YZrPSe (R3m) by DFT (LDA) → volume 20 Å3/atom
Bi4As2Se3 (P-3m1) by r2SCAN+D4 → volume 28 Å3/atom
monoclinic Br8 Mg1 Pb2 Zn1 (No. 12), -4.5% uniaxial strain along [010] by optB88-vdW → volume 29 Å3/atom
rhombohedral Hg1 S4 Te2 Zn5 (No. 146) by DFT (r2SCAN) → volume 23 Å3/atom
Ca3In2Sn (Cmmm) by PET-MAD-S 1.6 (machine-learned potential) → volume 28 Å3/atom
NaCl-type NaH by PET-OMAD-S (machine-learned potential) → volume 14 Å3/atom [experiment: volume = 14.53 Å³/atom (diffraction)]
Zn2TiPbO6 (R3) by WC → volume 11 Å3/atom
W4Rh (R-3m) by DFT (r2SCAN) → volume 16 Å3/atom
monoclinic In1 N1 Y2 (No. 12) by DFT-PBEsol → volume 21 Å3/atom
tetragonal Cd2 Si2 Y1 (No. 139) by DFT-PBEsol → volume 20 Å3/atom
rhombohedral Al1 Cu2 Y1 (No. 166) by DFT-PBEsol → volume 17 Å3/atom
orthorhombic N2 Ti3 Zr1 (No. 38) by TM → volume 13 Å3/atom